First-principles data

GaTaSe4 (P2/c), using the InTaSe4 cell parameters; PBEsol; avg. NN distance rNN 2.463 Å; ⟨d⟩ from the Ga site to its 6 NNs 2.726 Å
CaInN (P4/nmm); HSE06; lowest zone-centre optic mode frequency (negative when imaginary) 101.4 1/cm
alpha-SnSe (Pnma), ε_[100] = -0.8%, uniaxial; PBEsol0; calculated Eg (direct) 1.885 eV; vs measured: unstrained SnSe (orthorhombic (GeS-type, Pnma)): smallest direct gap = 1.07 eV (single crystal, 20 K, photoreflectance)
TaMo2Si2C5 (P3m1); r2SCAN; theoretical density 6.735 g/cm3; avg. NN distance rNN 1.959 Å; unit-cell edge length a 3.183 Å; c 13.75 Å; ⟨d⟩ from the Ta site to its 4 NNs 2.060 Å
RbCsHgTe (F-43m); PBEsol; second-order elastic constant C44 10.83 GPa; νH 0.281; polycrystalline P-wave velocity 2.083 km s⁻¹; aggregate shear-wave velocity VS 1.151 km s⁻¹; Debye temperature from elastic constants 111.4 K
MnZn12 (Im-3), using the MnAl12 cell parameters; PBEsol+DMFT; largest screened d-shell local moment in the paramagnetic phase 2.616 Bohr magnetons; largest instantaneous d-shell moment m_inst 2.961 Bohr magnetons
KCO3 (R-3c); LAK (remark: doubtful: the average over energy may be far from the value at the Fermi level itself, and can even change the other way); mean density of states in a window of roughly ±0.2 eV centred on EF 1.078 states/eV per atom
La3YBi4 (Cmmm); r2SCAN; volume per atom 35.6 A^3/atom
LaZrSi3 (P63/mmc); LDA; ΔEf -0.75 eV per atom
Rb2TeBrCl5 (Cm); PBEsol (remark: doubtful); average electron effective mass 0.60 m_0
Cs2AlH5 (P4/mmm); SCAN; ΔEf -0.33 eV per atom
CuInSe2 (R3m), using the CuInS2 cell parameters; PBEsol; avg. NN distance rNN 2.344 Å; ⟨d⟩ from the Se site to its 4 NNs 2.417 Å
Mg3BeS2Se2 (R3m); r²SCAN+D3(BJ); volume per atom 21.9 A^3/atom
PbCdSn2S4 (P2/m); r2SCAN (remark: without LO-TO splitting); maximum zone-center phonon frequency (no LO-TO splitting) 248 1/cm
HgZn2Se3 (Cc); Stillinger-Weber (force field); G_VRH 24.45 GPa; Young's modulus (Voigt–Reuss–Hill average) 64.74 GPa; νH 0.324; polycrystalline P-wave velocity 3.818 km s⁻¹; aggregate shear-wave velocity VS 1.949 km s⁻¹; Debye temperature from elastic constants 224.1 K
GaAlN2 (R-3m), +1.5% uniaxial strain along [0001]; r2SCAN; strain energy 3.612 meV per atom; σ_uniaxial (tensile > 0) 9.201 GPa
Co4Zn (I4/m), at a pressure of 4 GPa; PET-OMat-S (machine-learned potential); lowest zone-centre optic mode frequency (negative when imaginary) 175.7 1/cm
Ni3In2Ge (P6/mmm); r2SCAN; volume per atom 16.0 A^3/atom
In6AsP3Sb2 (P1); PBEsol; Debye temperature from elastic constants 242.4 K
Ra2SrBr6 (P-62m), using the Ba2SrBr6 cell parameters; PBEsol (remark: without LO-TO splitting); maximum zone-center phonon frequency (no LO-TO splitting) 153 1/cm
WO2 (Fm-3m), +1% biaxial strain in the (001) plane, other dimensions held; PBEsol (remark: without LO-TO splitting); maximum zone-center phonon frequency (no LO-TO splitting) 544 1/cm
Sr2Cu2MgO2Se2 (I4/mmm); r²SCAN+rVV10; volume per atom 16.5 A^3/atom
Ba2SrO3 (Immm), +3% uniaxial strain along [010], other dimensions held; HSE06; calculated bandgap energy 3.76 eV
Mg4TaNbN6 (C2); PBEsol (remark: without LO-TO splitting); maximum zone-center phonon frequency (no LO-TO splitting) 707 1/cm